Simulation summary

CsAu (Pm-3m) was studied in HSE, where its theoretical band gap equals 1.01 eV. Experimentally, CsAu (Pm-3m) has an optical gap of 2.6 eV (optical absorption).
ordered Ga0.5In0.5N (R3m) was studied in GGA-PBEsol, where its theoretical smallest direct gap equals 0.183 eV. Measurements on Ga0.5In0.5N (alloy, wurtzite, P63mc) find a band gap of 1.75 eV (film, 295 K, optical absorption).